Compound; Symmetry; Case; Method; Remark; Result; experiment
WS2, doped with 10^17 cm⁻³ Nb, grown at 900 °C with anion share 0; -; -; VASP (PBEsol); an upper limit; compensating charge density (log10 of the value in cm⁻³) 12; -
Al2HgTe4(001) surface; I-42m, no. 121; -; HSE06, with the vacuum from r²SCAN+rVV10; -; "ionisation energy calculated with HSE06 5.17 eV; depth of the HSE06 conduction band edge below the vacuum level at the most stable surface 3.37 eV"; -
CuBa(0001) surface; P6_3/mmc, no. 194; -; DFT-r2SCAN; -; work function Φ 2.5 eV; CuBa (P63/mmc): work function 2.5 eV
SnMgI4(0001) surface; P-3m1, no. 164; -; HSE06, with the vacuum from r²SCAN+rVV10; -; "ionisation energy calculated with HSE06 5.77 eV; HSE06 electron affinity 3.16 eV"; -
NiCeC2; Amm2, no. 38; -; DFT-r2SCAN; -; ΔEf -0.3 eV per atom; -
Ru: the Ru(0001) surface with 4 N added, structure 89cac3; -; -; our DFT code (PBEsol); -; energy relative to the starting structure -2.55 eV; -
ZnBa2Cl6; P2_1, no. 4; ion: Mn2+; r²SCAN+U, scaled to measurement; -; r2SCAN+U-derived photon energy of Mn(II) emission 1.87 eV; -
KB4CN3; Cmcm, no. 63; -; DFT-r2SCAN; -; ΔEf -1.0 eV per atom; -
VTcO6; C2; -; r²SCAN+rVV10; -; "density 4.11 g/cm3; formation energy with respect to competing phases 62 meV atom⁻¹; cohesive energy (E_coh) 5.40 eV per atom"; -
TiNb7B8S8; R3m; (0001) surface; DFT-r2SCAN; -; specific surface energy 0.0 J m⁻²; -
TiAu2PdO6; P-1, no. 2; -; rev-vdW-DF2; -; ΔEf -1.0 eV per atom; -
ZrO2: monoclinic ZrO2 with 3 O removed, in charge state +1, structure 33cf15; -; -; our DFT code (PBEsol); -; energy relative to the starting structure -0.26 eV; -
Au3InPb; P-3m1; -; r²SCAN+rVV10; -; "formation energy with respect to competing phases 51 meV atom⁻¹; DOS at the Fermi level 0.32 per eV per atom"; -
Rb4P2S6; C2/m, no. 12; -; DFT-r2SCAN; -; "density 2.51 g/cm3; formation energy with respect to competing phases 41 meV atom⁻¹; cohesive energy (E_coh) 3.37 eV per atom"; -
Pd/Pt(111) at +0.5% strain, 400 °C; -; -; RPBE harmonic vibrations; -; M-CO stretch of top-site CO 445 cm-1; -
Sn2PtNi; Pnnm, no. 58; -; DFT-r2SCAN; -; "density 10.86 g/cm3; formation energy with respect to competing phases 16 meV atom⁻¹; cohesive energy (E_coh) 4.63 eV per atom; DOS at the Fermi level 0.40 per eV per atom"; -
Sn3PtBa(100) surface; I4mm, no. 107; -; DFT-r2SCAN; -; specific surface energy 0.6 J m⁻²; -
TlIF4; P4/m; -; DFT-r2SCAN; -; "highest hole effective mass in any crystal direction 38.28 m₀; splitting between the top two valence bands at the VBM 2.26 eV; smallest vertical gap to the next band up among states near the conduction band edge 0.00 eV; smallest energy separation to the next band among states near the valence band maximum 1.29 eV"; -
Ba3Mg6Bi5Sb; Pnma; -; DFT-HSE06; -; calculated energy gap 1.1 eV; -
Pd3Zn/Ir(111) at +0.5% strain, 240 °C; -; -; our DFT code (PBE); -; "center of the d band -2.32 eV; lowest exchange energy Eex with the second layer 0.54 eV; vibrational frequency of the C–O stretch of CO on the atop site 2055 cm-1; CO surface coverage 0.50 ML"; -
ScBiGeTe4; C2/m, no. 12; -; r²SCAN+rVV10; -; "density 6.18 g/cm3; formation energy with respect to competing phases 37 meV atom⁻¹; cohesive energy (E_coh) 3.55 eV per atom"; -
PbScBa; I4/mmm, no. 139; -; r²SCAN+rVV10; -; "density 6.23 g/cm3; formation energy with respect to competing phases 35 meV atom⁻¹; cohesive energy (E_coh) 3.79 eV per atom"; -
Ba2PdAg; Fm-3m; (110) surface; DFT-r2SCAN; -; work function Φ 2.1 eV; -
CaTe; P63/mmc; -; r²SCAN+rVV10; -; net magnetic moment μ 0.0 Bohr magnetons per atom; -